DFT results

cubic ScB₃N₄ [#215] by DFT (PBEsol) => νH 0.380, speed of sound (longitudinal, polycrystalline) 10.11 km s⁻¹, aggregate shear-wave velocity VS 4.442 km s⁻¹, elastic Debye temperature θD 754.8 K
WSCl4 [P-1] by HSE06+D3(BJ) => atomic volume 25.1 Å³/atom [expt.: volume = 26.27 Å³/atom (diffraction)]
trigonal GeScSbSe [#156] by DFT-LDA (remark: doubtful: the gap is so narrow that the bands may be inverted) => average electron effective mass 1.33 m0
InGa2B2N5 [R3m], at 1.5 GPa by HISS => calculated lowest direct bandgap 3.043 eV
Cd2MgSTe2 [Imm2] by GW (G0W0@HSE06) => calculated lowest direct bandgap 2.103 eV
BaCuAlSi2 [I-4m2] by SG4 => calculated energy band gap 0.00 eV
tetragonal Mg₄CuAl [#97] by DFT (PBEsol) => softest optical mode frequency at q = 0 (negative if unstable) 116.3 1/cm, phonon-limited basal-plane resistivity at 300 K 8.367 μΩ·cm, phonon resistivity ρph parallel to c at T = 300 K 8.667 μΩ·cm, λ 0.360, electron mean free path at 300 K 13.85 nm
tetragonal BeMgSn₂As₄ [#121] by DFT (PBEsol) => atomic volume 24.5 Å³/atom
ZnAu2Sn [Fm-3m] by r2SCAN meta-GGA => ρ_calc 12.68 g/cm3, ⟨dNN⟩ 2.907 Å, cell length a 6.715 Å, mean bond length between the Zn site and its 8 nearest neighbours 2.907 Å
tetragonal ordered BeS₀.₅Te₀.₅ [#122], biaxially strained by +2.4% in the (001) plane by r2SCAN meta-GGA => strain perpendicular to the (001) plane -1.904 %
tetragonal SrNbNO₂ [#99] by r2SCAN meta-GGA => static k value 23.6
ZrTiGe2Sb2 [P4mm] by DFT (PBEsol) => atomic volume 19.4 Å³/atom
VTaNbC3 [Imm2] by DFT (PBEsol) => heat of formation -0.57 eV atom⁻¹
tetragonal Ca₈CdPd₃ [#89] by r²SCAN+D3(BJ)-ATM => heat of formation -0.43 eV atom⁻¹
Lu2TeH4 [R-3m] by mBEEF (remark: doubtful: the cell isn't fully relaxed) => average electron effective mass 0.61 m0
orthorhombic Ti₂V₂CN [#44] by SG4 => electronic DOS in a window of about ±0.2 eV centered on the Fermi energy 0.508 states/eV per atom